LaMg4Pd2 (space group P42/mnm) by r2SCAN => density 4.99 g/cm3, E_hull (compound itself excluded from the hull) 7 meV per atom, cohesive energy (E_coh) 3.24 eV atom⁻¹, N(E_F) 0.50 per eV per atom
LuBi3O6 (space group R-3, rhombohedral), gap: HSE06 by the Bethe-Salpeter equation (on r²SCAN's bands) => Bethe-Salpeter binding energy E_b of the first singlet exciton 0.382 eV, splitting between the lowest singlet and the lowest bright exciton 0.000 meV, splitting between the lowest singlet and the first non-dark singlet 0.000 meV, total oscillator strength f_tot of the first bright exciton 1.44 per nm³, oscillator strength f of the lowest-energy bright exciton, maximized over light polarization 2.2 per nm³, ΔE_ST 118.6 meV
AgSbTe (space group C2/m, monoclinic) by r²SCAN+rVV10 => shear modulus 10 GPa, elastic modulus 26 GPa
Sc2CoCuSn2 (space group Pmc21, orthorhombic) by r2SCAN => shear modulus 45 GPa, elastic modulus 117 GPa
LiV3O8 (space group P21/m) by r2SCAN => enthalpy of formation -2.49 eV atom⁻¹
Rh15Te16 (space group P2/m) by r2SCAN => shear modulus 39 GPa, elastic modulus 106 GPa
PrSeF (space group P4/nmm, tetragonal), vacancy on the F sublattice (V_F) by the study of a defect in HSE06 (on r²SCAN+rVV10's structures) (remark: 4f levels left out) => donor ionisation energy E_C − E_D calculated with HSE06 0.08 eV, energy distance from the anion vacancy's deepest charge transition level to the closer band edge with the HSE06 hybrid functional 0.08 eV
PbVTeO6 (space group P-31c, trigonal) by r²SCAN+U => shear modulus 45 GPa, elastic modulus 117 GPa
2H delafossite copper aluminum oxide by r2SCAN => ε_∞ (r2SCAN) 5.27 [observed: CuAlO2 (R-3m): electronic permittivity = 5.1 (single crystal, in the basal plane, fit to refractive-index dispersion from interference fringes)]
V5Ge3(411) (space group I4/mcm, tetragonal) by r²SCAN+rVV10 => work function Φ 4.34 eV
MgZn2Te3(100) (space group Imm2, orthorhombic) by r2SCAN => surface energy γ 0.33 J m-2
Cu6Zn3Sn3Se4S8 (space group Cm, monoclinic), Ru dopant on a Cu site (Ru_Cu) by the study of a defect (r²SCAN, against HSE06's band edges) => defect formation energy for a midgap Fermi level, minimized over the allowed atomic chemical potentials 2.47 eV
Pb3TeSe2 (space group P-3m1, trigonal) by r²SCAN+rVV10 => magnetic moment 0.00 μB per atom
ZrNb2Fe9(11-26) (space group R-3m, rhombohedral) by r2SCAN => surface energy γ 2.49 J m-2
V5SiC2 (space group Cmcm, orthorhombic) by r2SCAN => bulk modulus B 231 GPa
BaSrMgWO6 (space group F-43m, cubic) by r2SCAN => bulk modulus B 140 GPa
ZnAl2SiN4 (space group I-42m, tetragonal) by r²SCAN+rVV10 => magnetic moment 0.00 μB per atom
MgBeTe2 (space group I-42d, tetragonal) by HSE06+D3 => computed lowest direct bandgap 2.69 eV, computed fundamental gap including spin–orbit effects 2.41 eV, density 4.59 g/cm3, E_hull (compound itself excluded from the hull) 70 meV per atom
ordered SrSe0.2S0.8 (space group I4/mmm, tetragonal) by r2SCAN => shear modulus 34 GPa, elastic modulus 83 GPa
BaSrZnWO6 (space group F-43m, cubic) by r2SCAN => enthalpy of formation -2.69 eV atom⁻¹
ZnGa2SiP4 (space group I-42m), (102) surface by r2SCAN => valence band maximum below the vacuum level 5.62 eV
La3Cu3Bi4 (space group I-43d) by HSE06 => computed bandgap energy 0.53 eV
Hf8C2N3 (space group C2/m), (310) surface by r2SCAN => surface energy γ 2.44 J m-2
K6CdTe4 (space group P63mc, hexagonal) by r²SCAN+rVV10 => computed lowest direct bandgap 1.91 eV [observed: band gap = 2.51 eV (powder, optical)]